Crystal  Symmetry  System  Method  Remark  Result  observed
GeSb2Te4  R3m  Li substituting for Ge, 1 in 4  HSE06  -  calculated maximum gap around the Fermi energy 0.413 eV; calculated HOMO-LUMO energy gap ΔEHL 0.000 eV  -
cubic InPdRhY (110)  F-43m  7.0 Å film  HSE06  -  E_vac − EF 3.6 eV  -
monoclinic AlGa3As2Sb2  Pm  As_{Sb}[0] (next to 4 Ga), 32-atom cell, from the pure elements  MACE-MPA-0+D3(BJ) (machine-learned potential)  -  formation energy E_f -0.5 eV  -
rhombohedral AuPd2Ca4 (0001)  R-3m  8.1 Å film  r2SCAN  -  γ_surf 0.5 J/m^2  -
Cu2ZnSiSe2Te2  C2  In substituting for Zn, 25% In  r2SCAN  doubtful  total magnetic moment per cell 0.333 Bohr magnetons; maximum site-projected spin moment 0.069 Bohr magnetons  -
orthorhombic GeSi7  Pmn2_1  Va_{Si}[0] (site 6 of 7), 32-atom cell  HSE06  -  calculated HOMO-LUMO energy gap ΔEHL 0.000 eV  -
MgSc3Fe2  P4/mmm  (101) surface, 11.9 Å film  PBEsol  -  net spin moment 0.2 Bohr magnetons per atom  -
tetragonal Sn2Pd9Hf  P4/mmm  Zn_{Sn}, 1 in 4  HSE06  doubtful: it includes the strain energy of another functional's geometry  energy of substitution 0.7 eV  -
orthorhombic VTiO4  Pmma  -  HSE06  -  maximum site-projected spin moment 0.874 Bohr magnetons  -
orthorhombic Ga2AuBa (001)  Cmcm  3.6 Å film  WC  -  E_vac − EF 3.2 eV  -
SrIn2I4  C2/m  -  HSE06  -  calculated band gap Eg 3.1 eV  -
fergusonite yttrium tantalate (110)  C2/c  9.5 Å film  r2SCAN  -  calculated band gap Eg 4.4 eV  bulk YTaO4 (C2/c): band gap = 5.0 eV (transmittance)